DFT results

Experiment gives PdSbSe (P213) a = 6.323 Å. Calculations on PdSbSe (space group P2$_1$3) with r2SCAN yield a lattice constant a of 6.390 Å.
Calculations on the reaction H* + H* → H2(g) (recombinative desorption) at two neighbouring rebonded atoms at a step's foot (Si-H and Si-H) on stepped Si(001)-(2×1) (rebonded SB steps, otherwise clean) (4.73 nm² surface cell) with r2SCAN+rVV10 (remark: this method missed its lab check on barriers; a structure isn't fully relaxed; no saddle was found; other bonds change too; the steps were kept buckled, though a level form with spins is lower in some methods) yield an activation barrier of 2.30 eV.
With PBE0-D3(BJ)//ωB97X-D3(BJ), we obtain for cleavage of the VO(NH$_2$)–NH$_2$ bond in gas-phase VO(NH$_2$)$_2$ (remark: not checked against measurements) a bond dissociation energy at 0 K of 3.99 eV.
Calculations on interstitial H (charge 0; as H on metal; nearest metals Zn at 1.8 Å, Zn at 2.7 Å, Ga at 3.0 Å, Ga at 3.3 Å and Ga at 3.3 Å) in amorphous InGaZnO$_4$ with HSE06 on r2SCAN geometries (remark: not checked against measurements; a learned potential made the glass; this form is never the stable one in HSE06) yield a standard deviation of the whole ESR pattern from In, Ga and H hyperfine splittings of 21.0 mT, a standard deviation of the whole ESR pattern from In, Ga and H hyperfine splittings (without the nucleus that adds most) of 1.2 mT and a participation ratio of the spin (as a share of a cell of about 170 atoms) of 0.022.
Calculations on fluorine interstitial migration in tantalum carbide (space group Fm$\bar{3}$m) (resting state: F_C + kicked-out C) with r2SCAN (remark: not checked against measurements) yield a migration barrier for diffusion in three dimensions (without zero-point energy) of 1.22 eV and a migration barrier for diffusion in three dimensions (with zero-point energy) of 1.23 eV.
With r2SCAN-D4//ωB97X-D3(BJ), we obtain for the gas-phase dissociative ionization e⁻ + MoCp2Me2 → MoCp2Me + CH3⁺ + 2 e⁻ (remark: not checked against measurements) a thermochemical threshold energy at 0 K of 11.85 eV.
With scalar-relativistic Hartree-Fock, we obtain for a free pair of neutral molybdenum and lanthanum atoms (lowest electronic state found, head-on collision, vs. center-of-mass energy) (remark: not checked against measurements) a distance of closest approach (at 3 eV) of 2.084 Å, a distance of closest approach (at 10 eV) of 1.763 Å, a distance of closest approach (at 30 eV) of 1.510 Å, a distance of closest approach (at 100 eV) of 1.233 Å, a distance of closest approach (at 300 eV) of 0.978 Å and a distance of closest approach (at 1000 eV) of 0.714 Å.
Calculations on atomic F adsorbed on bare zinc-blende ZnS(110) (coverage 0.82 per nm²) with r2SCAN+rVV10 (remark: a bond of the surface opens) yield a net Bader charge on the adsorbate of -0.80 e, a vacuum level shift on adsorption of -0.01 eV and a magnitude of the adsorbate's Hirshfeld spin moment of 0.00 μB.
Calculations on an adlayer of NH2 on Rh(211) (1.07 nm² cell) with optB88-vdW//rev-vdW-DF2 yield a mean formation energy per adsorbate (0.9 per nm², against NH3(g) and H2(g)) of -1.00 eV, a mean formation energy per adsorbate (3.7 per nm², against NH3(g) and H2(g)) of -0.82 eV, a mean formation energy per adsorbate (5.6 per nm², against NH3(g) and H2(g)) of -0.67 eV, a mean formation energy per adsorbate (7.5 per nm², against NH3(g) and H2(g)) of -0.54 eV, a mean formation energy per adsorbate (9.4 per nm², against NH3(g) and H2(g)) of -0.40 eV and a mean formation energy per adsorbate (11.2 per nm², against NH3(g) and H2(g)) of -0.23 eV.
Calculations on the reaction O-[C3H9Si]* + Hf(NMe2)4 → O-Hf(NMe2)3* + [C3H9Si]NMe2 (Hf(NMe2)4 = tetrakis(dimethylamido)hafnium) at a full inhibitor layer of (dimethylamino)trimethylsilane (bound by SiMe3(NMe2) + H* → SiC3H9* + C2H7N; 2.7 per nm²) on a-Al$_2$O$_3$ with a surface OH coverage of 7.2 per nm² (1.11 nm² supercell) with optB88-vdW//r2SCAN+rVV10 (remark: not checked against measurements; one patch of a glass that a learned potential made; the slab has a lower form) yield a reaction energy (from the separated reactants to the adsorbed products) of -0.10 eV and a reaction energy (from the separated reactants to the separated products) of -0.28 eV.
Calculations on MoO2Cl2 adsorbed on a full inhibitor layer of thiophene (bound by thiophene → C4H4S*; 2.6 per nm²) on pristine Mo(110) (1.54 nm² surface unit cell, gas-phase pressure of 10 Pa) with transition-state theory on rev-vdW-DF2//r2SCAN+rVV10 (remark: not checked against measurements; with estimated vibrations) yield a log10 of the equilibrium fractional coverage by the intact molecule, ignoring reactions (400 °C) of -0.8.
With ωB97X-D3(BJ), we obtain for gaseous BH (name: boron monohydride) a Hirshfeld charge on the B atom of 0.07 e and a Hirshfeld charge on the H atom of -0.07 e.